DFT results

compound & symmetry & system & method & remark & result & experimental value \\
\hline
Co2Ni3Al5 & C2/m & - & PBEsol+SOC & - & density of states N(E) averaged over approximately E_F ± 0.4 eV 0.588 states/eV per atom & - \\
Zr5Ge4 & P63/mcm, hexagonal & - & HISS & - & density of states N(E) averaged over approximately E_F ± 0.4 eV 0.364 states/eV per atom & - \\
Pt9Zn2In & P4/mmm & - & PBEsol & - & density of states N(E) averaged over approximately E_F ± 0.4 eV 0.750 states/eV per atom & - \\
BaLaO & P4/nmm, tetragonal & Se_O defect, 1/8 substitution & r2SCAN & doubtful: a reported test of magnetic order or of stability may not show what is said of it & density of states N(E) averaged over approximately E_F ± 0.4 eV 1.006 states/eV per atom & - \\
LaPdGeN & P4/nmm, tetragonal & - & r2SCAN & - & density of states N(E) averaged over approximately E_F ± 0.4 eV 0.362 states/eV per atom & - \\
TiTaSi & P31m & As substituting for Si (6-fold site), 1 in 9 & optB86b-vdW & doubtful: the average over energy may be far from the value at the Fermi level itself, and can even change the other way & density of states N(E) averaged over approximately E_F ± 0.4 eV 0.828 states/eV per atom & - \\
Zr2Ni2Au & P4/mbm, tetragonal & - & r2SCAN & - & density of states N(E) averaged over approximately E_F ± 0.4 eV 0.666 states/eV per atom & - \\
Y2BiTe & R-3m & I substituting for Te, 1 in 7 & PBEsol & - & density of states N(E) averaged over approximately E_F ± 0.4 eV 0.454 states/eV per atom & - \\
InGa3N2As2 & Cmm2, orthorhombic & - & PBEsol & - & density of states N(E) averaged over approximately E_F ± 0.4 eV 0.152 states/eV per atom & - \\
CaPd6In6 & C2/m, monoclinic & Ca_In^0 defect (6-fold site), supercell size: 26 atoms & r²SCAN+D3(BJ)+SOC & - & density of states N(E) averaged over approximately E_F ± 0.4 eV 0.446 states/eV per atom & - \\
NbWMo2Si8 & I4/mmm, tetragonal & W_Mo^0 defect, supercell size: 24 atoms & HSE06 & - & density of states N(E) averaged over approximately E_F ± 0.4 eV 0.183 states/eV per atom & - \\
Ti6C5F & C2/m, monoclinic & - & HSE06 & - & density of states N(E) averaged over approximately E_F ± 0.4 eV 0.248 states/eV per atom & - \\
CaRhGe2 & C2/m, monoclinic & Ru_Rh defect, 1/8 substitution & rev-vdW-DF2 & - & density of states N(E) averaged over approximately E_F ± 0.4 eV 0.524 states/eV per atom & - \\
CaF2-type platinum dialuminide & - & - & r²SCAN+SOC & - & density of states N(E) averaged over approximately E_F ± 0.4 eV 0.378 states/eV per atom & - \\
CaAg2Zn2 & I4/mmm, tetragonal & v_Ca^0 defect, supercell size: 25 atoms & optB86b-vdW & - & density of states N(E) averaged over approximately E_F ± 0.4 eV 0.432 states/eV per atom & - \\
Ni4Ag3In3 & P-3m1, trigonal & - & LDA & - & density of states N(E) averaged over approximately E_F ± 0.4 eV 0.589 states/eV per atom & - \\
niobium monoxide & Pm-3m, cubic & Rh_Nb defect, 16.7% Rh doping & WC & - & density of states N(E) averaged over approximately E_F ± 0.4 eV 0.395 states/eV per atom & - \\
Ca2Ir3ZnGa4 & P-4m2, tetragonal & - & r²SCAN+SOC & - & density of states N(E) averaged over approximately E_F ± 0.4 eV 0.444 states/eV per atom & - \\
NbMo7 & P4/mmm & - & HSE06 & - & density of states N(E) averaged over approximately E_F ± 0.4 eV 0.401 states/eV per atom & - \\
ZrTi3Pd12 & P4/mmm, tetragonal & - & r2SCAN & - & density of states N(E) averaged over approximately E_F ± 0.4 eV 0.763 states/eV per atom & - \\
SrNi2Si2N & I4/mmm, tetragonal & v_N^0 defect, supercell size: 30 atoms & PBEsol & - & density of states N(E) averaged over approximately E_F ± 0.4 eV 0.441 states/eV per atom & - \\
alpha-tungsten diphosphide & - & Cl_P defect (6-fold site), 1/24 substitution & r2SCAN & - & density of states N(E) averaged over approximately E_F ± 0.4 eV 0.348 states/eV per atom & - \\
MgV2O4 & I41/amd, tetragonal & - & r2SCAN & not the ground state & density of states N(E) averaged over approximately E_F ± 0.4 eV 0.513 states/eV per atom; DOS spin polarization near E_F 99.54 %; highest spin magnetic moment among all atomic sites 1.647 μ_B & ordered moment 0.7 μB (for V, neutron diffraction) \\
Sc8Ge3BiTe4 & R-3m & Al substituting for Ge, 1 in 6 & HSE06 & - & density of states N(E) averaged over approximately E_F ± 0.4 eV 0.208 states/eV per atom & - \\